Simulation summary

When GaLaO₃ [I4/mcm] is calculated with MACE-MPA-0 (machine-learned potential), the atomic volume is 12.1 A^3/atom. In the lab, GaLaO3 (Pnma) shows a volume of 11.78 Å³/atom (diffraction).
We ran PBE+SOC on Li3TaSe2Te2 [Cmm2] (remark: doubtful) and found that its CBM effective mass is 1.53 mₑ.
We ran GGA-PBEsol on LaSb₂ [Cmcm] (+1% biaxial strain parallel to (001)) and found that its longest La–X distance (X = first-shell neighbor) is 3.695 Å and its ε⊥ (normal to the (001) plane) is -0.944 %.
We ran GW (G0W0@PBE) on ordered InCl₀.₅I₀.₅ [Amm2] and found that its theoretical band gap Eg is 1.74 eV.
We ran LDA on Hg₃S₂Se [I-4m2] and found that its lowest ω_opt(Γ) (< 0 if imaginary) is 20.79 1/cm.
We ran LDA on Pb3SSeTe [P3m1] and found that its bulk modulus B is 59 GPa.
When FeMn [Pm-3m] is calculated with LDA, the theoretical density is 8.929 g/cm^3, the average distance from each atom to its closest neighbor is 2.374 Å, the lattice constant a is 2.741 Å and the Mn-site bond length averaged over the 8 nearest neighbours is 2.374 Å.
We ran GGA-PBE on Cr₂SrAs₂ [I4/mmm] (+3.6% uniaxial deformation along [001]) and found that its atomic volume is 20.4 A^3/atom.
We ran GGA-PBEsol on Ti4Nb4C5 [Cm] (+2.4% biaxial strain in the (001) plane) and found that its D(E) averaged from about 0.4 eV below to about 0.4 eV above EF is 0.483 states/eV per atom, its energy relative to the unstrained structure is 15.77 meV/atom and its average in-plane normal stress (+ tensile, − compressive) is 8.258 GPa.
We ran GGA-PBEsol on ordered Mg₀.₂₅Zn₀.₇₅S [Pm-3m] and found that its ΔEf is -0.78 eV/atom.
When Pb2ZrTiO6 [P4mm] (+1% uniaxial strain along [100]) is calculated with GGA-PBE, the atomic volume is 14.2 A^3/atom.
When Hf₂SrBaO₆ [P4/mmm] is calculated with GGA-PBEsol (remark: doubtful), the reciprocal of the direction-averaged inverse hole effective mass is 1.213 mₑ.